Simulation summary

Compound, Space group, Case, Functional, Remark, Result, experiment
K2NaAlF6, Fm-3m, +2% biaxial strain in the (111) plane, r²SCAN, doubtful, hole mass (harmonic mean over directions) 3.866 m_e, -
InGaPAs, P3m1, -, PBEsol, -, lattice constant a 4.056 Å; lattice constant c 6.743 Å; density 5.020 g/cm³; mean distance to the nearest neighbour 2.472 Å; shortest distance from P to its first shell of neighbours 2.445 Å; longest distance from P to its first shell of neighbours 2.547 Å, -
S (sulphur), P3_121, +1.5% equibiaxial strain in (0001), r²SCAN+D4, -, volume 26.0 Å³/atom, "unstrained S (Fddd): volume 25.76 Å³/atom (298 K, diffraction)"
InGaSe2, R3m, at the lattice parameters of InGaS2, PBE+D3(BJ), without LO-TO splitting, highest zone-center phonon frequency 287 cm-1, -
BaSi2, P6/mmm, -, PBEsol, -, density of states within about 0.2 eV of the Fermi level 0.573 states/eV per atom; mean Fermi velocity 5.516 10⁵ m/s, -
CoNi6Cu, P4/mmm, uniaxially strained by +1.6% along [001], PBEsol, doubtful, mean transverse strain -0.558 %, -
NaScMn4As4, C2/m, -1% equibiaxial strain in (010), MACE-MPA-0 (machine-learned potential), -, volume 16.3 Å³/atom, -
Cs2TlBiF6, Fm-3m, -, PET-OMAD-S (machine-learned potential), -, lowest optical phonon at the zone centre (negative if imaginary) -79.89 cm⁻¹, -